At the Tersoff (force field) level, orthorhombic tridymite (silicon dioxide) [C222_1] (uniaxial strain ∥ [100]: -1.2%) shows a volume per atom of 15.6 Å3/atom. Measurements on unstrained SiO2 (C2221) find a volume of 15.08 Å³/atom (diffraction).
According to DFT (PBEsol), cubic KCaZrTaO6 [F-43m] (under an applied pressure of 4 GPa) has a volume per atom of 13.0 Å3/atom.